Computed values

NaInSnF6 [P312, #149], biaxial ε_∥ = -0.5%, (0001) plane / DFT-PBEsol (remark: without LO-TO splitting) / highest phonon wavenumber at q = 0 (without LO–TO splitting) 519 cm⁻¹
LaSF [R-3m] / DFT-PBEsol (remark: without LO-TO splitting) / highest phonon wavenumber at q = 0 (without LO–TO splitting) 373 cm⁻¹
Zr6Cr3Ir2Pd [Cmmm, #65] / SevenNet-0 (machine-learned potential) / G_VRH 51.41 GPa / isotropic Young's modulus in the Voigt–Reuss–Hill (VRH) scheme 142.4 GPa / Hill-averaged Poisson ratio 0.385 / longitudinal acoustic velocity (polycrystalline average) 5.394 km s⁻¹ / transverse elastic wave velocity in the polycrystal 2.334 km s⁻¹ / Debye temperature from elastic constants 302.3 K
FeRh2In [P4/mmm, #123] / AM05 / average DOS within approximately ±0.2 eV of the Fermi level 1.001 states/eV per atom / ⟨v_F⟩ 2.056 10⁵ m/s / spin polarisation in the vicinity of the Fermi level -70.59 % / maximum site-projected spin moment 3.186 μB
BeGeAs2 [I-42d] / DFT-r2SCAN (remark: without LO-TO splitting) / highest phonon wavenumber at q = 0 (without LO–TO splitting) 543 cm⁻¹
Hf4NbWAl6 [C2/m, #12] / DFT-r2SCAN / average DOS within approximately ±0.4 eV of the Fermi level 0.542 states/eV per atom
ZrPt2Se4Te2 [P-3m1, #164] / r2SCAN+rVV10 / E_form -0.80 eV per atom
TaMo5 [Cmmm, #65], P = 10 GPa / DFT-HSE06 / average DOS within approximately ±0.2 eV of the Fermi level 0.412 states/eV per atom
V3Ru [Pm-3n, #223], in the unit cell of V3Co / DFT-r2SCAN / intrinsic resistivity at 300 K 23.6 μΩ cm
KNaCd2Bi2 [P4mm], on the lattice of KNaMg2Bi2 / DFT-r2SCAN / average DOS within approximately ±0.2 eV of the Fermi level 0.060 states/eV per atom
zincblende BeO, biaxial ε_∥ = -1.5%, (001) plane / DFT-r2SCAN (remark: without LO-TO splitting) / highest phonon wavenumber at q = 0 (without LO–TO splitting) 723 cm⁻¹ [measured: unstrained BeO (bromellite, P63mc): highest zone-centre phonon = 1097 cm⁻¹ (Raman)]
Ba2I3Br [P-4m2] / LAK (remark: doubtful: it includes the strain energy of another functional's geometry) / excess enthalpy over a mechanical mixture of Fm-3m BaI2 and Fm-3m BaBr2 20.63 meV atom⁻¹
NaAg2TiF7 [Cm, #8] / DFT-PBEsol / bulk modulus B_0 42 GPa
ordered Ga0.2In0.8N [Imm2, #44] / PET-OMat-S (machine-learned potential) / E_form -0.05 eV per atom
Ti2PtRhCu2Al2 [P-4m2, #115] / SevenNet-0 (machine-learned potential) (remark: doubtful: it relaxed to a cell whose proportions differ from the given one's by over 8%) / E_form -0.71 eV per atom
MgPdInSn [P3m1, #156] / DFT-PBEsol / Debye temperature from elastic constants 232.0 K
Cs2K2ZnSb2 [R-3m, #166] / SOGGA / Debye temperature from elastic constants 126.7 K
Sr2MnTeO6 [I4/m] / PBEsol+DMFT (remark: not the ground state) / largest lasting magnetic moment of any d shell in the paramagnetic regime 4.770 μB / max. instantaneous d moment 4.794 μB
Zn6MgS6Se [R3m, #160] / DFT-HSE06 / E_form -1.03 eV per atom
C15 TaV2, biaxial ε_∥ = -1.6%, (111) plane / DFT-PBEsol / V/N 14.5 Å3/atom [measured: unstrained TaV2 (Fd-3m): volume = 15.29 Å³/atom (diffraction)]
TiMnAu4 [C2/m] / SevenNet-l3i5 (machine-learned potential) / lowest q = 0 optical phonon frequency ν_opt (minus sign if imaginary) 56.49 cm⁻¹
In3PAs2 [Imm2, #44] / PET-MAD-S 1.6 (machine-learned potential) / Debye temperature from elastic constants 243.2 K
ordered Al2As0.5Sb0.5Bi [P2/m, #10], P = 1.5 GPa / DFT-PBEsol / average DOS within approximately ±0.2 eV of the Fermi level 0.426 states/eV per atom
AcGaF6 [R-3m, #166] / DFT-HSE06 / length of lattice vector a 7.161 angstrom / c-axis lattice parameter 6.960 angstrom / volumetric mass density 6.620 g/cc / mean nearest-neighbor separation 1.983 angstrom / distance from gallium to the closest atom in its first coordination shell 1.886 angstrom / maximum first-shell bond length around gallium 1.886 angstrom